| formula | symmetry | theory | remark | result | lab value |
|---|---|---|---|---|---|
| PdMoGe | P-62m, no. 189 | MACE-MPA-0 (machine-learned potential) | doubtful: it relaxed to a cell whose proportions differ from the given one's by over 8% | elastic modulus C44 114.8 GPa; νH 0.354; vL (polycrystal) 5.309 km/s; transverse wave speed cT in a polycrystalline solid 2.527 km/s; θD from the mean sound velocity 343.6 K | - |
| HfSi₅Mo₂Ru₄ | I4/mmm, no. 139 | PET-OMAD-S (machine-learned potential) | - | elastic modulus C44 100.6 GPa; νH 0.327; vL (polycrystal) 6.190 km/s; transverse wave speed cT in a polycrystalline solid 3.140 km/s; θD from the mean sound velocity 440.9 K | - |
| MgLaCuP2 | P3m1 | PET-MAD-S 1.6+D3(BJ) (machine-learned potential) | - | elastic modulus C44 41.71 GPa; νH 0.262; vL (polycrystal) 5.399 km/s; transverse wave speed cT in a polycrystalline solid 3.068 km/s; θD from the mean sound velocity 372.5 K | - |
| NiPt₂CoFe₂ | P4mm, no. 99 | MACE-MPA-0 (machine-learned potential) | - | elastic modulus C44 122.7 GPa; νH 0.306; vL (polycrystal) 5.141 km/s; transverse wave speed cT in a polycrystalline solid 2.717 km/s; θD from the mean sound velocity 382.7 K | - |
| CdHg4Te5 | I-4m2 | DFT (PBEsol) | - | elastic modulus C44 20.27 GPa; νH 0.349; vL (polycrystal) 2.841 km/s; transverse wave speed cT in a polycrystalline solid 1.367 km/s; θD from the mean sound velocity 140.6 K | - |
| ZnNbSc₂ | P4/mmm, no. 123 | MACE-MPA-0 (machine-learned potential) | - | elastic modulus C44 54.90 GPa; νH 0.328; vL (polycrystal) 4.948 km/s; transverse wave speed cT in a polycrystalline solid 2.501 km/s; θD from the mean sound velocity 308.2 K | - |
| PbBe₂S₃ | P-3m1, no. 164 | PET-MAD-S 1.6 (machine-learned potential) | - | elastic modulus C44 34.29 GPa; νH 0.351; vL (polycrystal) 4.933 km/s; transverse wave speed cT in a polycrystalline solid 2.364 km/s; θD from the mean sound velocity 311.8 K | - |
| YLi₃As₂ | P-3m1, no. 164 | PET-OMAD-S (machine-learned potential) | - | elastic modulus C44 45.76 GPa; νH 0.174; vL (polycrystal) 5.215 km/s; transverse wave speed cT in a polycrystalline solid 3.277 km/s; θD from the mean sound velocity 417.3 K | - |
| Rh₂LaCa | P4/mmm, no. 123 | PET-OMat-S (machine-learned potential) | - | elastic modulus C44 15.23 GPa; νH 0.372; vL (polycrystal) 3.654 km/s; transverse wave speed cT in a polycrystalline solid 1.651 km/s; θD from the mean sound velocity 198.2 K | - |
| RbCd4P2Sb | R-3m | DFT (PBEsol) | - | elastic modulus C44 15.54 GPa; νH 0.289; vL (polycrystal) 3.400 km/s; transverse wave speed cT in a polycrystalline solid 1.853 km/s; θD from the mean sound velocity 206.1 K | - |
| CdScLaZn | F-43m, no. 216 | DFT (PBEsol) | - | elastic modulus C44 31.77 GPa; νH 0.343; vL (polycrystal) 3.776 km/s; transverse wave speed cT in a polycrystalline solid 1.845 km/s; θD from the mean sound velocity 214.9 K | - |
| SrGeCl | R-3m, no. 166 | PET-MAD-S 1.6 (machine-learned potential) | - | elastic modulus C44 12.60 GPa; νH 0.244; vL (polycrystal) 3.237 km/s; transverse wave speed cT in a polycrystalline solid 1.885 km/s; θD from the mean sound velocity 204.1 K | - |
| ScGa3O6 | P-6m2 | SevenNet-l3i5 (machine-learned potential) | - | elastic modulus C44 67.86 GPa; νH 0.383; vL (polycrystal) 6.689 km/s; transverse wave speed cT in a polycrystalline solid 2.910 km/s; θD from the mean sound velocity 436.1 K | - |
| Zn₅HgSe₂Te₄ | P3m1, no. 156 | PET-OMAD-S (machine-learned potential) | - | elastic modulus C44 18.13 GPa; νH 0.315; vL (polycrystal) 3.592 km/s; transverse wave speed cT in a polycrystalline solid 1.865 km/s; θD from the mean sound velocity 206.8 K | - |
| CaPt3P | P4mm | PET-MAD-S 1.6 (machine-learned potential) | - | elastic modulus C44 59.25 GPa; νH 0.318; vL (polycrystal) 4.266 km/s; transverse wave speed cT in a polycrystalline solid 2.204 km/s; θD from the mean sound velocity 282.8 K | - |
| Ti₅TaC₃N₃ | P4mm, no. 99 | PET-MAD-S 1.6 (machine-learned potential) | - | elastic modulus C44 147.6 GPa; νH 0.226; vL (polycrystal) 8.468 km/s; transverse wave speed cT in a polycrystalline solid 5.038 km/s; θD from the mean sound velocity 769.2 K | - |
| InHgPTe | R3m, no. 160 | PET-MAD-S 1.6 (machine-learned potential) | - | elastic modulus C44 18.26 GPa; νH 0.320; vL (polycrystal) 3.512 km/s; transverse wave speed cT in a polycrystalline solid 1.809 km/s; θD from the mean sound velocity 194.2 K | - |
| WNb₃ | Fm-3m, no. 225 | DFT (PBEsol) | - | elastic modulus C44 32.18 GPa; unscreened plasma energy averaged over polarisation directions 8.734 eV; direction-averaged ρλ 4.829 10⁻¹⁶ Ω m²; νH 0.400; vL (polycrystal) 4.929 km/s; transverse wave speed cT in a polycrystalline solid 2.015 km/s | - |
| Ga₂Tl₂STe₃ | P3m1, no. 156 | rVV10 | - | elastic modulus C44 6.61 GPa; νH 0.306 | - |
| GaMg₂AgO₄ | I-42m, no. 121 | SevenNet-0 (machine-learned potential) | - | elastic modulus C44 48.79 GPa; νH 0.356; vL (polycrystal) 5.787 km/s; transverse wave speed cT in a polycrystalline solid 2.737 km/s; θD from the mean sound velocity 388.4 K | - |
| Al₃CoMg₂ | P6₃/mmc, no. 194 | EAM (force field) | - | elastic modulus C44 30.58 GPa; νH 0.351; vL (polycrystal) 6.453 km/s; transverse wave speed cT in a polycrystalline solid 3.090 km/s; θD from the mean sound velocity 399.3 K | - |
| Al₃P₂As | P3m1, no. 156 | PET-OMAD-S (machine-learned potential) | - | elastic modulus C44 34.94 GPa; νH 0.281; empirical Vickers hardness estimate 6.043 GPa; vL (polycrystal) 6.801 km/s; transverse wave speed cT in a polycrystalline solid 3.755 km/s; θD from the mean sound velocity 449.8 K | - |
| chalcopyrite silver gallium disulfide | I-42d, no. 122 | DFT (r2SCAN) | - | elastic modulus C44 23.91 GPa; νH 0.366; vL (polycrystal) 4.552 km/s; transverse wave speed cT in a polycrystalline solid 2.090 km/s; θD from the mean sound velocity 252.1 K | C44 = 24.1 GPa (tetragonal, single crystal, 298 K), Poisson's ratio = 0.37, Debye temperature = 255 K |
| GaNi₂Pd | P4/mmm, no. 123 | MACE-MPA-0 (machine-learned potential) | - | elastic modulus C44 93.93 GPa; νH 0.313; vL (polycrystal) 5.184 km/s; transverse wave speed cT in a polycrystalline solid 2.706 km/s; θD from the mean sound velocity 385.9 K | - |